Simulation summary

TlAt (space group Fm-3m) by PBEsol+SOC => direction-averaged hole mass m_h (harmonic mean) 0.160 m_0, isotropic shear modulus μ (Hill approximation) 6.72 GPa, modulus of elasticity (Hill average) 17.92 GPa, C11 46.10 GPa, C12 3.98 GPa
CAl₄Cl₆O (space group R3m), at a pressure of 1 GPa by DD-r2SCANH => computed VBM–CBM gap 4.5 eV
Cs₂NaLaF₆ (space group I4/m), at the lattice parameters of Rb₂NaLaF₆ by DD-PBE0 => computed VBM–CBM gap 11.7 eV
tetragonal tungsten bronze K₃Li₂Nb₅O₁₅ (space group P4/mbm), +1.5% biaxial strain parallel to (110) by HSE06 => CBM effective mass 0.51 m_0
IrTeBr (space group P3m1) by r2SCAN+rVV10 => direction-averaged hole mass m_h (harmonic mean) 0.929 m_0, isotropic shear modulus μ (Hill approximation) 18.64 GPa, modulus of elasticity (Hill average) 47.54 GPa, C11 118.2 GPa, C12 39.12 GPa
β-quartz-type AlPO₄, -1% biaxial strain parallel to (0001) by r2SCAN => energy difference ΔE with respect to the unstrained lattice 1.205 meV atom⁻¹, mean biaxial stress (tension positive) -1.231 GPa
CrCu₂ (space group I4/mmm) by PBEsol (remark: not the ground state; doubtful) => Debye temperature Θ_D from the average sound velocity 401.1 K
C₇H₉NO₂Se (space group P1), under uniaxial strain of -1.2% in the [001] direction by HSEsol => computed minimum direct band gap 5.155 eV
AgAuN2O6 (space group P2), at 4 GPa by PBEsol => cell volume per atom 12 Å³ per atom
In₃Bi₃Te₅Se (space group Cm) by r2SCAN => unit cell dimension a 7.644 angstrom, cell length b 13.24 angstrom, c-axis length 8.607 angstrom, D_calc 6.744 g/cc, average nearest-neighbor distance 3.096 angstrom, β (conventional cell) 107.3 deg
Ag₅F₄I (space group I4/m), +0.75% biaxial strain parallel to (001) by PBEsol => cell volume per atom 17 Å³ per atom
BaCaMn₄Sb₄ (space group Pm) by PBEsol => D_calc 6.553 g/cc, average nearest-neighbor distance 2.666 angstrom, unit cell dimension a 7.211 angstrom, cell length b 4.118 angstrom, c-axis length 7.547 angstrom, β (conventional cell) 91.28 deg
NbTaInC (space group P3̄m1) by PBEsol (remark: without LO-TO splitting) => ω_max(Γ) 676 1/cm
Ti₅Mg₂ (space group C2/m) by PET-OMat-S (machine-learned potential) (remark: without LO-TO splitting) => ω_max(Γ) 298 1/cm
C₆H₁₈AlCl₃N₂ (space group Pnma), under uniaxial strain of +1% in the [100] direction by PET-OMAD-S+D3(BJ) (machine-learned potential) => cell volume per atom 9 Å³ per atom [observed: unstrained C6H18AlCl3N2 (Pnma): volume = 10.38 Å³/atom (203 K, diffraction)]
Y₂Co₃NiSi₄ (space group C222) by PET-OMat-S (machine-learned potential) => incompressibility 140 GPa
SrCoCdGa2 (space group P4/mmm) by optB88-vdW+SOC => N(E) within ~0.2 eV of E_F 0.726 states/eV per atom
Sc₄RhPt₂Pd (space group R3̄m) by r2SCAN => unit cell dimension a 4.627 angstrom, c-axis length 22.68 angstrom, D_calc 9.235 g/cc, average nearest-neighbor distance 2.808 angstrom
O (space group P4₂/mnm), at a pressure of 3 GPa by TASK => net magnetic moment μ 1.0 μB/atom
In5GaAs3Sb3 (space group Pmm2) by LDA (remark: doubtful: it includes the strain energy of another functional's geometry) => formation enthalpy -0.1 eV per atom
C15 HoAl₂ by LDA (remark: not the ground state; doubtful: the cells may differ in a second way, such as a distortion that only some of them made, so their differences needn't come from the stated change) => net magnetic moment μ 1.2 μB/atom [observed: saturation moment per atom = 2.973 μB (single crystal, 4 K, SQUID magnetometry)]
K₃NaAg₂SbBi (space group Pm), Pm ordered phase, 52% dissimilar pairs by LDA (remark: doubtful: it includes the strain energy of another functional's geometry) => configurational energy relative to the ordered Pm structure containing 48% unlike pairs 2.102 meV atom⁻¹
Sr2Mg2ZnHg3Si4 (space group Cm), on the lattice of Sr2Mg2ZnCu3Si4 by r2SCAN => average nearest-neighbor distance 2.569 angstrom, ⟨d⟩ from the Hg site to its 7 NNs 2.700 angstrom
MoRu (space group Pm3̄m) by AM05+SOC => net magnetic moment μ 0.1 μB/atom
BaYCuNiO₅ (space group P4mm) by PBEsol (remark: doubtful: two programs disagree under PBEsol) => extinction coefficient κ (λ = 589 nm) 1.975
VSnPt₂S₈ (space group P3m1) by HSE06+D3(BJ) (remark: doubtful: it includes the strain energy of another functional's geometry) => formation enthalpy -0.6 eV per atom
Ta3Fe (space group Pm-3n) by r2SCAN+rVV10 => cell volume per atom 16 Å³ per atom
AgSnSb (space group P3m1) by HSE06 => N(E) within ~0.2 eV of E_F 0.363 states/eV per atom, mean Fermi velocity ⟨v_F⟩ 9.231 10⁵ m/s
Mg₂Sc₂O₅ (space group P6₃/mmc), ε = -4.5% along [11̄00], all other strain components zero by PBEsol => computed VBM–CBM gap 2.8 eV
AgSnZnMnSe4 (space group C2), spins 120° spiral by PBEsol => average nearest-neighbor distance 2.507 angstrom
C₅H₁₂Cl₂N₂Pd (space group P2₁2₁2₁) by rVV10 (remark: doubtful: the cell isn't fully relaxed) => CBM effective mass 5.01 m_0
HfZr₃Co₄Pt₄In₄ (space group P4̄3m), moments aligned ↑↑↓↓ by HSE06 => N(E) within ~0.4 eV of E_F 0.172 states/eV per atom, largest atomic spin magnetic moment 1.902 Bohr magnetons